Formula & Space group & Case & Functional & Remark & Average volume per atom [Å³ per atom] & expt. \\
\hline
CoIr$_2$W & Amm2, #38 & - & HSE12s & doubtful & 14 & - \\
ordered Ag$_5$Te$_2$Se$_{0.5}$S$_{0.5}$ & C2, #5 & pressure: 3 GPa & r²SCAN & - & 24 & - \\
MoNiAg2Al6 & Amm2 & at 9 GPa & HISS & - & 14 & - \\
C$_2$H$_6$Cl$_5$SeTa & Cmc2$_1$, #36 & - & PET-OMat-S+D3(BJ) (machine-learned potential) & - & 17 & - \\
C4H5N2O3P & P21/c & at 1 GPa & PET-MAD-S 1.6+D3(BJ) (machine-learned potential) & - & 10 & C4H5N2O3P (P21/c) at ambient pressure: volume 10.90 Å³/atom (293 K, diffraction) \\
C5FeO5 & C2/c & +2.4% biaxial strain in the (100) plane & HSE06+D3 & - & 16 & unstrained C5FeO5 (C2/c): volume 16.01 Å³/atom (diffraction) \\
CdSiN2 & I-42d & -1.2% biaxial strain in the (001) plane & HSE06 & - & 12 & - \\
SbS & P-3m1, #164 & biaxially strained by -0.5% in the (0001) plane & LDA & - & 24 & - \\
Mn2RuInN & P4/mmm & - & SCAN & doubtful & 13 & - \\
MgCa$_5$Te$_5$S & Cm, #8 & biaxially strained by +1.5% in the (100) plane & GGA-PBEsol & - & 29 & - \\
MoV$_2$Ge$_2$ & P4/mbm, #127 & biaxially strained by +2% in the (110) plane & SevenNet-l3i5 (machine-learned potential) & doubtful: it relaxed to a cell whose proportions differ from the given one's by over 8% & 15 & - \\
NiIrSr & Imma, #74 & uniaxially strained by -0.8% along [100] & HSE06 & - & 18 & - \\